First-principles data

## Ta₈W₄AsS₂₃ [Cm, #8]
r2SCAN meta-GGA results
shear elastic modulus: 28 GPa
Young's modulus: 70 GPa

## Ba₂SrIrO₆ [C2/m, #12]
r2SCAN, with HSE06's ε∞ results
maximum phonon frequency ω_max at Γ (with NAC): 755 1/cm

## Pd₂Cu₁₀AgAu₁₁(001) surface [P4/mmm, #123]
RPBE results
remark: on the AgAu3 side of (001), next to Ag and Au
activation barrier Ea for dissociating gaseous O₂ on the surface, calculated with the RPBE functional: 1.49 eV
transition-state energy ETS for dissociative adsorption of O₂ with the RPBE functional: 1.49 eV
final-state energy EFS for O₂ dissociation (adjacent fragments, RPBE): 1.35 eV

## VGe2 [P6222]
r2SCAN+rVV10 results
V/N: 14.3 A^3/atom

## LiAlGeSiN4 [Pc]
G0W0 from r2SCAN (with r2SCAN's spin-orbit coupling added) results
calculated min. direct gap (G0W0, incl. SOC): 5.90 eV
calculated energy of the minimum direct gap above Eg in G₀W₀ with SO coupling: 0.28 eV

## Sr₈CrSn₇O₂₄(011̄) surface [P1̄, #2]
r2SCAN meta-GGA results
γ_surf: 1.39 J/m^2

## Sr₄RuO₆(112̄0) surface [R3̄c, #167], slab: large
the study of adsorption in HSE06+D4 (starting from r2SCAN's structures) results
H adsorption energy (HSE06+D4): -0.73 eV

## cubic K₂Sn₂O₃
G0W0 from r2SCAN results
calculated Eg,dir − Eg (G0W0, no excitonic effects): 0.05 eV

## Li2ZrO3 [Cmcm], O vacancy
the study of a defect (r2SCAN, against HSE06's band edges, with one trapped carrier's self-interaction removed) results
O vacancy formation energy under O-poor conditions with the Fermi level at mid-gap: -2.26 eV

## Ag₂HgSI₂ [Cmc2₁, #36]
HSE06 hybrid DFT results
calculated energy band gap: 2.42 eV

## Cu₆MnHfSb₆F₄₂ [P1̄, #2]
HSE06 hybrid DFT results
calculated energy band gap: 0.00 eV

## PtTcP₈F₂₄ [P4̄3m, #215]
r2SCAN meta-GGA results
remark: the magnetic order is undecided
net magnetic moment μ: 0.09 μB/atom

## BiAsO₃(010) surface [P1̄, #2]
r2SCAN meta-GGA results
γ_surf: 0.15 J/m^2

## calcium metagermanate perovskite [Pnma, #62]
r2SCAN meta-GGA results
remark: no self-trapped carrier was found
electron self-trapping energy: 0.00 eV

## Mg₆Se₅S [C2/m, #12]
the study of doping limits (r2SCAN, against HSE06's band edges) results
n-type doping limit (E_CBM − EF): -0.23 eV
p-type doping limit relative to the valence band maximum: -0.01 eV
larger of the doping-limit offsets EC − E_lim(n) and E_lim(p) − EV: -0.01 eV

## PbZn₃S₄ [I4̄2m, #121]
r2SCAN+rVV10 results
E_form: -0.75 eV/atom

## Lu₆CoV₅O₂₄ [F222, #22]
r2SCAN+U results
maximum on-site magnetic moment: 2.39 μB
saturation magnetization: 0.10 T
energy gain of the FM state over the most stable alternative spin configuration: 5 meV per magnetic atom

## AgAl₃As₂Te₂ [P4̄m2, #115]
r2SCAN+rVV10 results
V/N: 26.3 A^3/atom

## NiPt₂Zn [P4/mmm, #123]
r2SCAN meta-GGA results
net magnetic moment μ: 0.30 μB/atom

## Li₈Al₂S₇ [P1̄, #2]
r2SCAN meta-GGA results
shear elastic modulus: 20 GPa
Young's modulus: 49 GPa

## Rh₂AlPb [P4/mmm, #123]
r2SCAN meta-GGA results
V/N: 16.0 A^3/atom

## KCuZrSe₃ [Cmcm, #63]
HSE06 hybrid DFT results
calculated energy band gap: 1.01 eV
observed: band gap 0.9 eV (powder, diffuse reflectance)

## Mg₁₁InSe₈S₄ [P1, #1]
HSEsol results
E_form: -1.35 eV/atom

## Na₃AlO₂(O₂) [Imma, #74], (013) face
r2SCAN meta-GGA results
γ_surf: 0.48 J/m^2